Calculated properties

compound & symmetry & system & method & remark & result & lab value \\
\hline
Li2YO6I & R-3 & Te substituting for I, 1 in 4 & HSE & - & calculated largest eigenvalue gap in the neighborhood of the Fermi level 3.847 eV; calculated highest occupied to lowest unoccupied eigenvalue gap 0.489 eV; total spin magnetic moment of the cell 1 μ_B; largest on-site spin moment 0.146 μ_B & - \\
MgGa2Se2Te2 & P1 & - & PBE0 & - & calculated largest eigenvalue gap in the neighborhood of the Fermi level 3.085 eV; calculated highest occupied to lowest unoccupied eigenvalue gap 3.085 eV & - \\
diamond cubic Si & Fd-3m & F substituting for Si, 1 in 32 & LC-ωPBE & - & calculated largest eigenvalue gap in the neighborhood of the Fermi level 4.747 eV; calculated highest occupied to lowest unoccupied eigenvalue gap 4.747 eV; total spin magnetic moment of the cell 1 μ_B; largest on-site spin moment 0.281 μ_B & undoped Si (adamantine, Fd-3m): band gap 1.12 eV (300 K) \\
RbIrPoO6 & P312 & - & B3LYP & - & calculated largest eigenvalue gap in the neighborhood of the Fermi level 1.191 eV; calculated highest occupied to lowest unoccupied eigenvalue gap 1.191 eV; largest on-site spin moment 1.111 μ_B & - \\
SrYAgSe3 & Cmcm & S substituting for Se (5-fold site), 1 in 18 & r²SCAN & - & calculated largest eigenvalue gap in the neighborhood of the Fermi level 1.773 eV; calculated highest occupied to lowest unoccupied eigenvalue gap 1.773 eV & - \\
MgHg2Zn2Se5 & I-4m2 & Ca replacing Mg (Ca_Mg), sublattice concentration 1/5 & DD-PBE0 & - & calculated largest eigenvalue gap in the neighborhood of the Fermi level 1.291 eV; calculated highest occupied to lowest unoccupied eigenvalue gap 1.291 eV & - \\
thortveitite-type Sc2Ge2O7 & C2/m & Cu replacing Ge (Cu_Ge), 16.7% Cu-doped & HSE & - & calculated largest eigenvalue gap in the neighborhood of the Fermi level 3.485 eV; calculated highest occupied to lowest unoccupied eigenvalue gap 1.964 eV; total spin magnetic moment of the cell 1 μ_B; largest on-site spin moment 0.339 μ_B & - \\
alpha-PbO2-type SnO2 & Pbcn & Ag replacing Sn (Ag_Sn), sublattice concentration 1/8 & RS-DDH & - & calculated largest eigenvalue gap in the neighborhood of the Fermi level 2.109 eV; calculated highest occupied to lowest unoccupied eigenvalue gap 2.109 eV; total spin magnetic moment of the cell 1 μ_B; largest on-site spin moment 0.355 μ_B & SnO2 (Pbcn): band gap 3.74 eV (film, optical transmission) \\
BaRh4O8 & R-3m & - & HSE & - & calculated largest eigenvalue gap in the neighborhood of the Fermi level 2.691 eV & - \\
Te2O3F2 & P-1 & Se substituting for O (site 3 of 3), 1 in 12 & GW (G0W0 from r2SCAN) & - & calculated largest eigenvalue gap in the neighborhood of the Fermi level 4.416 eV; calculated highest occupied to lowest unoccupied eigenvalue gap 4.416 eV & - \\
Ba2TiSnO6 & Fm-3m & - & PBEsol+U & - & calculated largest eigenvalue gap in the neighborhood of the Fermi level 2.961 eV; calculated highest occupied to lowest unoccupied eigenvalue gap 2.961 eV & - \\
AgGaSe2O8 & C2/m & neutral Ag-on-Ga antisite, 48-atom cell & HSE & - & calculated largest eigenvalue gap in the neighborhood of the Fermi level 1.724 eV; calculated highest occupied to lowest unoccupied eigenvalue gap 0.174 eV; total spin magnetic moment of the cell 2 μ_B; largest on-site spin moment 0.684 μ_B & - \\
OII-HfO2 & - & Cu replacing Hf (Cu_Hf), 12.5% Cu-doped & CAM-B3LYP & doubtful & calculated largest eigenvalue gap in the neighborhood of the Fermi level 4.366 eV & undoped HfO2 (monoclinic, P21/c): band gap 6.0 eV (approximate) \\
wurtzite BeO & - & Si replacing Be (Si_Be), sublattice concentration 1/24 & DSH & doubtful & calculated largest eigenvalue gap in the neighborhood of the Fermi level 5.938 eV & undoped BeO (P63mc): band gap 10.5 eV (300 K, average over anisotropy) \\
Ba2WO5 & Pnma & Pd replacing W (Pd_W), sublattice concentration 1/4 & HSE & - & calculated largest eigenvalue gap in the neighborhood of the Fermi level 1.648 eV; calculated highest occupied to lowest unoccupied eigenvalue gap 0.729 eV; total spin magnetic moment of the cell 2 μ_B; largest on-site spin moment 0.755 μ_B & undoped Ba2WO5 (Pnma): band gap 3.9 eV (powder, UV-vis diffuse reflectance) \\
AuAgC4N4 & P2/c & - & r2SCAN+D3(BJ)-ATM & - & calculated largest eigenvalue gap in the neighborhood of the Fermi level 2.888 eV; calculated highest occupied to lowest unoccupied eigenvalue gap 2.888 eV & - \\
MgCd2ZnO4 & P2/m & neutral Zn vacancy, 32-atom cell & HSE & doubtful: the run may have ended in a false, metastable or unconverged electronic or spin state & calculated largest eigenvalue gap in the neighborhood of the Fermi level 2.191 eV; calculated highest occupied to lowest unoccupied eigenvalue gap 0.000 eV & - \\
RbPbAs & P63mc & - & HSE & - & calculated largest eigenvalue gap in the neighborhood of the Fermi level 0.652 eV; calculated highest occupied to lowest unoccupied eigenvalue gap 0.652 eV & - \\
KTlCl2 & R3m & Eu replacing K (Eu_K), sublattice concentration 1/7 & LC-ωPBE & doubtful & calculated largest eigenvalue gap in the neighborhood of the Fermi level 5.373 eV; calculated highest occupied to lowest unoccupied eigenvalue gap 5.373 eV & - \\
BeCdHg6Se8 & P-42m & neutral H interstitial, 32-atom cell & HSE & - & calculated largest eigenvalue gap in the neighborhood of the Fermi level 0.516 eV; calculated highest occupied to lowest unoccupied eigenvalue gap 0.000 eV & - \\
SnGe2Se2Te & P3m1 & Bi replacing Ge (Bi_Ge) (site 2 of 4), sublattice concentration 1/12 & HSE & - & calculated largest eigenvalue gap in the neighborhood of the Fermi level 0.338 eV; calculated highest occupied to lowest unoccupied eigenvalue gap 0.000 eV & - \\
In4GaN5 & Imm2 & neutral N vacancy (V_N) (next to 4 In), cell size N_atoms = 30 & HSE & - & calculated largest eigenvalue gap in the neighborhood of the Fermi level 1.578 eV; calculated highest occupied to lowest unoccupied eigenvalue gap 0.000 eV & Ga0.2In0.8N (alloy, P63mc): band gap 0.98 eV (film, 10 K, photoluminescence) \\
SrAg2SeTe & P3m1 & neutral antisite Te on the Se sublattice (Te_Se), cell size N_atoms = 30 & HSE & - & calculated largest eigenvalue gap in the neighborhood of the Fermi level 1.312 eV; calculated highest occupied to lowest unoccupied eigenvalue gap 1.312 eV & - \\
FeSi-type RuSi & - & - & evGW0@r2SCAN & - & calculated largest eigenvalue gap in the neighborhood of the Fermi level 0.425 eV; calculated highest occupied to lowest unoccupied eigenvalue gap 0.425 eV & band gap 0.31 eV (activated resistivity) \\
Te2Br & Pnma & - & HSE06+D3(BJ) & - & calculated largest eigenvalue gap in the neighborhood of the Fermi level 0.668 eV; calculated highest occupied to lowest unoccupied eigenvalue gap 0.668 eV & Te2Br (phase not stated): band gap 0.6 eV (single crystal, electrical conductivity vs temperature) \\
ScAlCl6 & R3 & - & HSE & - & calculated largest eigenvalue gap in the neighborhood of the Fermi level 5.273 eV; calculated highest occupied to lowest unoccupied eigenvalue gap 5.273 eV & - \\
Mg3BN3 & P63/mmc & Pb replacing Mg (Pb_Mg) (4-fold site), sublattice concentration 1/18 & B1WC & - & calculated largest eigenvalue gap in the neighborhood of the Fermi level 2.277 eV; calculated highest occupied to lowest unoccupied eigenvalue gap 2.277 eV & - \\
Ba3La4O9 & R3 & P replacing O (P_O) (site 3 of 3), sublattice concentration 1/18 & HISS & doubtful & calculated largest eigenvalue gap in the neighborhood of the Fermi level 1.629 eV & - \\
In2B3N5 & Cm & neutral N vacancy (V_N) (site 5 of 5), cell size N_atoms = 30 & PBE0 & - & calculated largest eigenvalue gap in the neighborhood of the Fermi level 1.399 eV; calculated highest occupied to lowest unoccupied eigenvalue gap 1.399 eV; total spin magnetic moment of the cell 0.998 μ_B; largest on-site spin moment 0.308 μ_B & - \\
Mg2Sn2GeO8 & C2/m & Si replacing Sn (Si_Sn), sublattice concentration 1/4 & OFR2 & - & calculated largest eigenvalue gap in the neighborhood of the Fermi level 2.690 eV; calculated highest occupied to lowest unoccupied eigenvalue gap 2.690 eV & - \\
stannite Cu2ZnSnSe4 & - & - & r2SCAN0 & doubtful & calculated largest eigenvalue gap in the neighborhood of the Fermi level 1.465 eV & Cu2ZnSnSe4 (tetragonal (kesterite or stannite), I-4): band gap 0.95 eV (300 K, spectroscopic ellipsometry) \\
GaAl4As2Sb3 & I-4m2 & Ge substituting for Ga, 1 in 5 & GGA-PBEsol & - & calculated largest eigenvalue gap in the neighborhood of the Fermi level 0.555 eV; calculated highest occupied to lowest unoccupied eigenvalue gap 0.000 eV & - \\